When a CaBe₂CS(112̄0) slab (P3m1) (3.4 Å film) is calculated with DFT (PBE), the specific surface energy is 0.53 J/m2.

We ran MACE-MPA-0+D3(BJ) (machine-learned potential) on a sheet of tolbachite (CuCl2) (C2/m) (1 layer) and found that its cleavage energy E_cl is 0.18 J/m2.

We ran r2SCAN+rVV10 on VTiCN (R3m) and found that its average DOS within approximately ±0.4 eV of the Fermi level is 0.411 states/eV per atom.

When a TaW₃Mo(0 1 0) slab (Fmm2) (9.0 Å film) is calculated with r2SCAN meta-GGA, the avg. NN distance r_NN is 2.705 Å, the film thickness (nucleus to nucleus) is 6.967 Å and the shortest nearest-neighbor distance is 2.682 Å.

When a TiVO₄(1 0 0) slab (Cmmm) (12.8 Å film) is calculated with DFT-LDA, the specific surface energy is 0.67 J/m2.

When a RuNi(101̄0) slab (R3̄m) (4.5 Å film) is calculated with DFT (PBE), the workfunction is 4.73 eV.

We ran DFT (PBEsol) on BaSrTi₂O₆ (I4mm) (remark: doubtful: it includes the strain energy of another functional's geometry) and found that its ΔH_f is -3.20 eV atom⁻¹.

We ran DFT (PBEsol) on a BAlAsBi(112̄0) slab (R3m) (3.9 Å film) and found that its electron affinity χ is 3.94 eV.

We ran DFT-LDA on B27 TiSi and found that its ΔH_f is -0.86 eV atom⁻¹. Measurements on it find a formation enthalpy of -164.6 kJ/mol (298 K).

We ran DFT (PBE) on a neutral vacancy on the Si sublattice (site 2 of 4) in PbSi₄C₅ (R3m) (30-atom cell) and found that its calculated maximum gap around the Fermi energy is 0.750 eV and its calculated HOMO-LUMO gap is 0.000 eV.

We ran BLYP on the (11-20) surface of ScAlN2 (R3m) (9.8 Å film) (remark: doubtful: it includes the strain energy of another functional's geometry) and found that its specific surface energy is 1.18 J/m2.

We ran r2SCAN meta-GGA on the (111) surface of K2S (Fm-3m) (17.0 Å film) and found that its specific surface energy is 0.20 J/m2.

We ran PBE+D3(BJ) on a Cu₂AlGaO₄(112̄0) slab (P3̄m1) (5.9 Å film) and found that its electron affinity χ is 3.92 eV.

We ran r2SCAN meta-GGA on an As-on-S substitution (site 3 of 3) in ordered HfS₁.₅Se₀.₅ (P3m1) (1 in 12) (remark: doubtful) and found that its total spin moment m_s of the cell is 0.222 Bohr magnetons and its highest spin magnetic moment among all atomic sites is 0.050 Bohr magnetons.

When Ge₄S₂TeSe (Pc) is calculated with DFT-LDA, the harmonic mean of the directional hole effective masses is 0.256 mₑ.

We ran DFT (PBEsol) on neutral antisite Ti on the Zr sublattice in ordered Zr₀.₅Ti₀.₅N (R3̄m) (28-atom cell) and found that its average outward breathing displacement of the defect's nearest neighbours is -0.053 Å and its largest displacement magnitude among host-lattice atoms is 0.053 Å.

We ran PET-OMat-S+D3(BJ) (machine-learned potential) on neutral interstitial H in ordered W₀.₇₅Mo₀.₂₅S₂ (P6̄m2) (48-atom cell, from the pure elements) and found that its defect formation energy is 0.76 eV.

We ran MACE-MPA-0+D3(BJ) (machine-learned potential) on a neutral Sn vacancy in SnSiO4 (Cmmm) (24-atom cell, from the pure elements) and found that its defect formation energy is 8.99 eV.

When KNaZn₂F₆ (Fm3̄m) is calculated with DFT (PBE), the polycrystalline shear modulus in the Voigt-Reuss-Hill approximation is 31.45 GPa, the polycrystalline Young's modulus (Hill) is 82.40 GPa, the maximum phonon frequency at Γ (simulation cell) is 516.5 1/cm, the VRH Poisson's ratio is 0.310, the longitudinal sound velocity v_l (polycrystalline) is 5.552 km/s and the polycrystalline transverse sound velocity is 2.913 km/s.

We ran PBE+D3(BJ) on a Cd₃S₂Se(112̄0) slab (P3m1) (8.5 Å film) and found that its ionization energy is 5.91 eV.

We ran DFT-LDA on a Ni₂AsI(112̄0) slab (P6̄m2) (7.5 Å film) and found that its average DOS within approximately ±0.2 eV of the Fermi level is 0.544 states/eV per atom.

When the (110) surface of HfZrZn (I4mm) (4.5 Å film) is calculated with DFT (PBE), the workfunction is 4.21 eV.

We ran PET-OMat-S (machine-learned potential) on Ag substituting for Zn in Mg3ZnO4 (Pm-3m) (1 in 4) and found that its energy of substitution is 3.51 eV.

We ran revPBE on Ba₂ScTaO₆ (P4/mmm) and found that its calculated electronic band gap is 1.12 eV. In experiments on Ba2ScTaO6 (Fm-3m), the band gap is 4.66 eV (powder, diffuse reflectance).

When Ga₄AlP₄As (Imm2) is calculated with PBE+D3(BJ), the electron effective mass m* is 0.29 mₑ.

We ran r2SCAN meta-GGA on Co₂AgCu (P4mm) (remark: doubtful: it includes the strain energy of another functional's geometry) and found that its ΔH_f is 0.21 eV atom⁻¹.

When a sheet of BiSb3Se2S4 is calculated with DFT (PBE), the calculated electronic band gap is 0.75 eV.

When a Cu-on-Zn substitution in rutile ZnF₂ (1 in 8) is calculated with DFT (PBE), the total spin moment m_s of the cell is 1 Bohr magnetons and the highest spin magnetic moment among all atomic sites is 0.727 Bohr magnetons.

We ran rSCAN on Ba₂SrCl₆ (P6̄2m) and found that its harmonic mean of the directional hole effective masses is 1.214 mₑ.

When a Sb-on-Ge substitution in rutile GeO₂ (1 in 8) is calculated with r2SCAN+rVV10 (remark: doubtful: it includes the strain energy of another functional's geometry), the energy of substitution is 2.67 eV.

We ran DFT (PBE) on a L12 TaIr₃(1 1 1) slab (Pm3̄m) (4.5 Å film) and found that its avg. NN distance r_NN is 2.606 Å, its film thickness (nucleus to nucleus) is 2.123 Å and its shortest nearest-neighbor distance is 2.606 Å.

When a neutral vacancy on the Al sublattice in ordered Ga₀.₅Al₀.₅N (P3m1) (under +0.5% of biaxial strain in the (0001) plane, 36-atom cell) is calculated with DFT (PBEsol), the total spin moment m_s of the cell is 3 Bohr magnetons and the highest spin magnetic moment among all atomic sites is 0.446 Bohr magnetons.